Computed values

Ba3SnO4 [Amm2, #38] was studied in HSE06+BSE, where its median optical transition energy equals 6.180 eV.

Cr4Zn2CAs [P-3m1] was studied in DFT (PBEsol), where its volume per atom equals 11.9 Å^3/atom.

Within r2SCAN+D3(BJ), Kr [Im-3m, #229] is found to have a volume per atom of 47.5 Å^3/atom.

Within r2SCAN meta-GGA, Mg2RuH6 [Fm-3m] (+2% uniaxial strain along [111]) is found to have an E(ε) − E(0) of 1.188 meV per atom and a uniaxial normal stress (compression negative) of 2.592 GPa.

Within B1WC, K2FeF5 [P4/mmm, #123] is found to have a maximum local spin moment of 4.235 μB. In the lab, K2FeF5 (Pna21) shows an ordered moment of 3 μB (for Fe, neutron diffraction).

Nb3TeBr7 [P3m1, #156] (keeping the Nb3TeI7 lattice) was studied in rev-vdW-DF2, where its electron band mass equals 2.19 m_0.

Ba2RuHgN [P4/mmm, #123] was studied in SevenNet-0 (machine-learned potential), where its bulk modulus equals 47 GPa.

LaGeNbO6 [P-31c, #163] was studied in DFT (PBEsol), where its modulus of rigidity (Hill average) equals 54.42 GPa, its isotropic Young's modulus in the Voigt–Reuss–Hill (VRH) scheme equals 145.4 GPa, its stiffness matrix element C11 equals 269.0 GPa, its stiffness matrix element C12 equals 136.9 GPa and its stiffness matrix element C13 equals 98.79 GPa.

ZrGe5As8 [I-4, #82] was studied in PET-MAD-S 1.6 (machine-learned potential), where its volume per atom equals 22.6 Å^3/atom.

rock-salt NaCl [Fm-3m] was studied in vdW-DF2, where its modulus of rigidity (Hill average) equals 18.13 GPa, its isotropic Young's modulus in the Voigt–Reuss–Hill (VRH) scheme equals 45.17 GPa, its stiffness matrix element C11 equals 61.80 GPa, its stiffness matrix element C12 equals 13.51 GPa and its stiffness matrix element C44 equals 14.95 GPa. Experiment gives it a shear modulus of 14.9 GPa, a Young's modulus of 42 GPa (single crystal, whisker, along its axis), a C11 of 48.7 GPa (cubic, single crystal, 298 K), a C12 of 12.6 GPa (NaCl structure, 298 K, adiabatic) and a C44 of 12.6 GPa (rocksalt, single crystal, adiabatic).

Ca2In [Pnma, #62] was studied in r2SCAN meta-GGA, where its volume per atom equals 32.2 Å^3/atom. Experiment gives it a volume of 32.53 Å³/atom (diffraction).

La2Pt2Pd4B [I4/mmm, #139] ((001) biaxial strain, ε_∥ = +2%, ε_⊥ = 0) was studied in OFR2, where its density of states N(E) averaged over approximately E_F ± 0.2 eV equals 0.460 states/eV per atom.

W3Al [P4/mmm] was studied in MS2 (remark: doubtful), where its average Fermi velocity equals 3.678 10⁵ m/s.

RuFeCoGa [P4_2/mmc, #131] was studied in HSE03, where its calculated energy band gap equals 0.00 eV.

Within r2SCAN+D3(BJ), C4H5N3O5 [P-1, #2] (remark: doubtful) is found to have a hole effective mass m_h* harmonically averaged over directions of 3.474 m_0.

Co2RhAl4 [R-3m, #166] was studied in r2SCAN meta-GGA, where its calculated energy band gap equals 0.00 eV.

Within r2SCAN meta-GGA, URuGa5 [P4/mmm, #123] is found to have a density of states N(E) averaged over approximately E_F ± 0.4 eV of 0.625 states/eV per atom and a maximum local spin moment of 2.221 μB.

Within SevenNet-0 (machine-learned potential), ordered Mg0.5Zn0.5Pd [Pm-3m, #221] is found to have a ΔH_f of -0.68 eV/atom.

LaTaO4 [Pbca, #61] was studied in DFT (PBEsol), where its length of lattice vector a equals 7.494 Å, its unit-cell parameter b equals 7.931 Å, its length of lattice vector c equals 11.01 Å, its volumetric mass density equals 7.795 g/cm³, its avg. NN distance r_NN equals 2.033 Å and its minimum pair distance r_min around Ta sites equals 1.944 Å. When it is measured, a = 7.464, b = 7.829, c = 11.218 Å (diffraction, on the paper's own axes).

Co2Pt3Ni2 [I4mm] (+2.4% uniaxial strain along [110], other dimensions held) was studied in DFT (PBEsol), where its magnetic moment per atom equals 0.85 Bohr magnetons per atom.

C6H11NO2 [P-1] (+0.5% uniaxial strain along [010]) was studied in r2SCANh (remark: doubtful: a label or description may not fit the structure that was computed), where its calculated energy band gap equals 6.26 eV.

SrFeCr2O8 [P-3m1] was studied in DFT (PBEsol), where its stiffness matrix element C13 equals 46.77 GPa, its stiffness matrix element C33 equals 95.82 GPa, its stiffness matrix element C44 equals 27.76 GPa, its maximum local spin moment equals 3.419 μB, its Poisson's ratio (Voigt–Reuss–Hill average) equals 0.335 and its longitudinal sound velocity v_l (polycrystalline) equals 5.506 km s⁻¹.

Ca2LaAsO6 [P2_1/c, #14] was studied in HSE06 hybrid DFT, where its calculated direct band gap equals 5.184 eV.

Within DFT (PBEsol), ordered Hf0.25Zr0.75N [C2/m, #12] is found to have a density of states N(E) averaged over approximately E_F ± 0.2 eV of 0.311 states/eV per atom.

laitakarite (Bi4Se3) was studied in vdW-DF, where its volume per atom equals 34.2 Å^3/atom. Measurements on it find a volume of 30.08 Å³/atom (diffraction).

orthorhombic Ta3N5 (+3% uniaxial deformation along [001]) was studied in DFT (PBEsol), where its electron band mass equals 0.37 m_0.

Y4Co2Sn5 [C2/m, #12] (under biaxial strain of +1% in the (010) plane) was studied in DFT (PBEsol), where its density of states N(E) averaged over approximately E_F ± 0.4 eV equals 0.678 states/eV per atom, its E(ε) − E(0) equals 2.104 meV per atom and its ⟨σ_∥⟩ (tension positive) equals 1.411 GPa.

C2H6Cd [P2_1/c, #14] (keeping the C2H6Zn lattice) was studied in HSE06+D3(BJ), where its electron band mass equals 1.67 m_0.

CdZn2Se3 [P3m1] was studied in MACE-MPA-0 (machine-learned potential), where its bulk modulus equals 50 GPa.

Within r2SCAN meta-GGA, Sc5Sb [Cmmm, #65] (P = 2 GPa) is found to have a volume per atom of 22.8 Å^3/atom.

Within DFT (PBEsol), Sr2NiPdSe4 [C2/m, #12] is found to have a ΔH_f of -1.07 eV/atom.

GdLa2O4Cl [P4/mmm] was studied in HSE06 hybrid DFT, where its calculated energy band gap equals 3.62 eV.